First-principles data

trigonal tellurium (No. 152) | SCAN | volume: 34 Å³/atom [measured: volume 33.94 Å³/atom (diffraction)]